rhombohedral BaGeF₆ (R3̄, No. 148) | r2SCAN | V/N 15 A^3/atom [experiment: BaGeF6 (R-3m): volume = 13.63 Å³/atom (diffraction)]
tetragonal K₂AgNbO₄ (I4̄, No. 82) | HSE06 | calculated band gap 3.9 eV
GaB4As5 (Cm) | r2SCAN | heat of formation -0.1 eV per atom
tetragonal LaPt₂Mg₂ (P4/mmm, No. 123) | r2SCAN | V/N 21 A^3/atom
rhombohedral NaZr₂BiTe₂ (R3̄m, No. 166), 4.5 GPa | PBEsol | calculated band gap 0.0 eV
rhombohedral NaLaSn₂O₆ (R3, No. 146) | RPA@r2SCAN (remark: doubtful: it includes the strain energy of another functional's geometry) | heat of formation -2.4 eV per atom
triclinic ZnScAlSe₃Te (P1, No. 1) | r2SCAN | V/N 28 A^3/atom
cubic Sc₂NiAg (Fm3̄m, No. 225) | SCAN (remark: doubtful: it includes the strain energy of another functional's geometry) | heat of formation -0.4 eV per atom
Ga2Al3N5 (R3m), -2.4% biaxial strain in the (0001) plane | PBEsol | lowest q = 0 optical phonon frequency ν_opt (minus sign if imaginary) 92.28 1/cm | orientation-averaged phonon thermal conductivity at 300 K 142.3 W/mK | 300 K lattice thermal conductivity (LTC) transverse to the c axis 173.2 W/mK | isotopically pure lattice thermal conductivity κ_pure at 300 K, averaged over x, y and z 153.1 W/mK
Ca2Au2AsP (P3m1) | SG4 | lowest q = 0 optical phonon frequency ν_opt (minus sign if imaginary) 24.58 1/cm
orthorhombic GaB₂P₃ (Imm2, No. 44) | PBEsol | polycrystalline longitudinal elastic wave velocity vl 8.630 km/s | shear sound speed (polycrystalline) 5.340 km/s | ΘD (elastic) 728.0 K
hexagonal Ba₂HgAuAs₂ (P6̄m2, No. 187) | vdW-DF-C09 (remark: doubtful: it relaxed to a cell whose proportions differ from the given one's by over 8%) | heat of formation -0.9 eV per atom
tetragonal ZrCr₅Ga₂ (P4̄m2, No. 115) | MACE-MPA-0 (machine-learned potential) | heat of formation 0.0 eV per atom
rhombohedral GeSi₃ (R3m, No. 160), biaxially strained by -1.6% in the (0001) plane | vdW-DF3-opt1 | total energy per atom referenced to zero strain 6.993 meV atom⁻¹ | direction-averaged in-plane stress σip (positive for tension) -3.451 GPa
monoclinic MnPt₂Ni₂ (C2/m, No. 12) | r2SCAN (remark: not the ground state) | V/N 13 A^3/atom
rhombohedral InGaZnO₄ (R3m, No. 160) | HSE06 | calculated smallest valence-to-conduction band gap at the same k-point 3.037 eV [experiment: InGaZnO4 (R-3m): band gap = 3.5 eV (single crystal)]